We ran PET-OMat-S (machine-learned potential) on Y2CuO4 in I4/mmm and found that its volume is 12.6 A^3/atom. When AgNbO2S in Ima2 is calculated with PBE, the electron effective mass m* is 1.56 m_0. We ran MS2 on double perovskite Ba2FeMoO6 in Fm-3m and found that its max. atomic spin moment m_s is 0.053 μ_B. In experiments on Ba2FeMoO6 (Fm-3m), the ordered moment is 4.1 μB (for Fe, give or take 0.1, at 10 K, by neutron diffraction, on a powder). We ran PBEsol on EuAu5 in P6/mmm and found that its formation energy per atom is -0.44 eV/atom. We ran optB88-vdW on AlB2-type TaB2 in P6/mmm and found that its volume is 9.2 A^3/atom. In experiments on it, the volume is 8.81 Å³/atom (diffraction). We ran PBE on Al2CS in R3m (remark: doubtful) and found that its harmonic average of the effective mass of holes over crystal directions is 0.482 m_0. We ran LAK on B3ScAl2N6 in P31m and found that its formation energy per atom is -0.95 eV/atom. We ran PBE on a 2D sheet of GaTe (gallium(II) telluride) and found that its min. optical phonon freq. at Γ (imag. as negative) is 40.67 cm^-1. When B2 TiNi in Pm-3m is calculated with PET-OMat-S (machine-learned potential), the polycrystalline P-wave velocity is 5.502 km s⁻¹, the polycrystalline shear wave velocity is 2.233 km s⁻¹ and the Debye characteristic temperature from elastic data is 315.6 K. Experiment gives TiNi (P21/m) a Debye temperature of 356.5 K (polycrystal, calorimetric, relaxation calorimetry). When Ti8CN3 in C222 (+3.6% biaxial strain in the (001) plane, other dimensions held) is calculated with r²SCAN, the density of states N(E) averaged over approximately E_F ± 0.4 eV is 0.508 states/eV per atom, the strain energy is 38.59 meV/atom and the mean in-plane stress (negative in compression) is 12.63 GPa. We ran PBEsol on GeBiSbSe4 in I-4m2 (at a pressure of 1.5 GPa) and found that its ΔV/V_0 is -2.485 %. We ran GW (G0W0 from PBE) on hexagonal lanthanum(III) oxide in P-3m1 and found that its calculated direct band gap is 5.504 eV. In the lab, La2O3 (C-form, Ia-3) shows an optical gap of 5.6 eV (film, onset of strong absorption, UV absorption edge). We ran PBEsol on IrHf2TaO8 in Cmm2 (remark: doubtful: it includes the strain energy of another functional's geometry) and found that its formation energy per atom is -2.65 eV/atom. When La2YAlO6 in Pm is calculated with PBE, the density ρ is 4.720 g cm⁻³, the mean NN distance is 2.053 angstrom, the lattice parameter along the a axis is 5.894 angstrom, the b-axis lattice constant is 3.862 angstrom, the c lattice constant is 8.107 angstrom and the angle β between the conventional lattice vectors a and c is 111.0 °. We ran r²SCAN on WMoS2Se2 in Pm (+3% (001) biaxial strain, out-of-plane dimension fixed) and found that its harmonic average of the effective mass of holes over crystal directions is 0.705 m_0. We ran MACE-MPA-0 (machine-learned potential) on BiMn2SbO6 in R3 (remark: without LO-TO splitting) and found that its highest phonon wavenumber at q = 0 (without LO–TO splitting) is 482 cm^-1.